Formula & Symmetry & System & Functional & Result & measured \\
\hline
Li$_{2}$HgSiS$_{3}$Se & #9 & - & r2SCAN & CBM effective mass 0.20 mₑ & - \\
C$_{7}$H$_{11}$NO$_{4}$ & #4 & 4 GPa & r2SCAN+D3(BJ) & volume 6.8 Å³/atom & C7H11NO4 (P21) at ambient pressure: volume = 8.09 Å³/atom (100 K, diffraction) \\